crystal  symmetry  case  method  remark  result  experiment
AlFeBi₂O₆  R3̄  (0001)-plane biaxial strain: +2%, cell clamped out of plane  HSE06  -  net spin moment 0.50 μB per atom  -
PtCoW₂  Pmm2  under an applied pressure of 4 GPa  r2SCAN  -  volume per atom 14.0 Å^3/atom  -
W2Mo2S7Se  P3m1  -1% biaxial strain in the (0001) plane  PBE+D3(BJ)  -  volume per atom 17.3 Å^3/atom  -
WMoTe4  -  sheet, +2% biaxial strain in its plane  MS2  doubtful  density of states within about 0.2 eV of the Fermi energy 0.150 states/eV per atom  -
Nb₅CN₄  R3̄m  -  LDA  -  density of states within about 0.2 eV of the Fermi energy 0.425 states/eV per atom  -
GeTiCSn  Pmm2  -  MACE-MPA-0 (machine-learned potential)  doubtful: it relaxed to a cell whose proportions differ from the given one's by over 8%  Hill-averaged shear modulus G_H 20.81 GPa; E_VRH 56.67 GPa  -
PbCdS₂  P3m1  with the lattice vectors of CdHgS₂  PBE  -  avg. NN distance r_NN 2.525 angstrom; mean distance between the lead site and the 4 closest atoms 2.717 angstrom  -
Co₃Ir₃MoTa  Amm2  ε_biax = +1.5% in the (010) plane  PBEsol  -  length of lattice vector a 4.325 angstrom; lattice constant b 5.316 angstrom; cell length c 9.290 angstrom; crystal density 16.02 g/cm³; avg. NN distance r_NN 2.576 angstrom; shortest Co nearest-neighbour distance 2.505 angstrom  -
ordered W₀.₅Mo₀.₅TeS  -  isolated sheet, in-plane strain: +4.8%, biaxial  PBE  -  density of states within about 0.2 eV of the Fermi energy 0.321 states/eV per atom; E_strained − E_unstrained 54.23 meV/atom; avg. in-plane σ_2D (tension > 0) 4.829 N/m  -
ordered W₀.₅Mo₀.₅Se₂  P6̄m2  with the lattice vectors of WMoS₄  PBE  -  calculated smallest direct gap 1.138 eV  unstrained W0.5Mo0.5Se2 (alloy, P63/mmc): smallest direct gap = 1.6 eV (80 K, reflectance)
ordered InP₀.₄As₀.₆  Imm2  ε_biax = +2% in the (010) plane  PBE  -  calculated energy gap 0.00 eV  InP0.4As0.6 (alloy, F-43m): band gap = 0.79 eV (film, 77 K, photoluminescence)
ordered Cd₀.₆₂₅Hg₀.₃₇₅S₀.₈₇₅Se₀.₁₂₅  R3m  uniaxially strained by +1.5% along [0001]  LDA  -  volume per atom 24.9 Å^3/atom  -
Sn₂Si₄C₅Ge  Pm  -  LDA  doubtful: it includes the strain energy of another functional's geometry  formation enthalpy 0.34 eV/atom  -
AlCu₂Ag  F4̄3m  -  PBE  -  volume per atom 14.1 Å^3/atom  -
WMo3Se8  Imm2  +0.8% biaxial strain in the (010) plane  GFN1-xTB (tight binding)  doubtful  hole effective mass (harmonic mean over directions) 1.298 m_e  -
KCoO2  Cmme  -  LDA  -  length of lattice vector a 5.215 angstrom; lattice constant b 5.217 angstrom; cell length c 7.726 angstrom; crystal density 4.109 g/cm³; avg. NN distance r_NN 2.010 angstrom; shortest O nearest-neighbour distance 1.725 angstrom  KCoO2 (tetragonal, P4/nmm): density = 3.65 g/cm³ (powder, directly measured, not X-ray density)
Co₃Lu₂Si₅  C2/c  -  PBE  -  formation enthalpy -0.76 eV/atom  -
ordered MoS₁.₅Se₀.₅  P3m1  -  rev-vdW-DF2  -  density of states within about 0.2 eV of the Fermi energy 0.398 states/eV per atom  -
AlB2-type hafnium diboride  P6/mmm  -  PBE+SOC  -  density of states within about 0.2 eV of the Fermi energy 0.094 states/eV per atom  -
Al₂GaAsSb₂  P3m1  -  LDA  -  calculated energy gap 0.30 eV  -
TaMoCo2  Cmmm  +3.6% shear strain between [001] and [100]  revTPSS  -  calculated energy gap 0.00 eV  -
MnMg₄O₅  R3̄m  +1.6% axial strain along [0001] at fixed cross-section  PBEsol+U  -  max. atomic spin moment m_s 4.653 μ_B  -
Fe₂BaSe₄  P6₃22  -  PBEsol  -  net spin moment 0.00 μB per atom  -
Bi3N5  Imm2  -  PET-OMat-S (machine-learned potential)  without LO-TO splitting  ω_max(Γ) 557 cm^-1  -
Ga3AlP3As  Cm  -  HSE06@PBE  -  calculated energy gap 2.16 eV  -
NbGaC₂  P6₃mc  -  PBE  -  lowest q = 0 optical phonon frequency ν_opt (minus sign if imaginary) 71.71 cm^-1  -
BiSnInAg₉  Amm2  +1.5% axial strain along [100] at fixed cross-section  PBEsol  -  avg. NN distance r_NN 2.905 angstrom; shortest Ag nearest-neighbour distance 2.879 angstrom; longest Ag–X distance (X = first-shell neighbor) 3.111 angstrom  -
ordered GaP₀.₆₂₅As₀.₃₇₅  Pm  -  GLLB-SC  -  calculated smallest direct gap 1.571 eV  -
ordered Mg₀.₅Zn₀.₅O  R3m  (0001)-plane biaxial strain: +3%, cell clamped out of plane  PBE  -  ε(0) 8.9  -
BiSnSbTe₄  -  isolated sheet, in-plane strain: +1%, biaxial  PBE  -  calculated smallest direct gap 0.894 eV  -
ordered Ge₀.₂₅Si₀.₇₅O₂  Pmmm  -  PBEsol  -  volume per atom 8.3 Å^3/atom  -
InCl (indium(I) chloride)  -  isolated sheet  HSE06@PBE  -  calculated energy gap 3.51 eV  -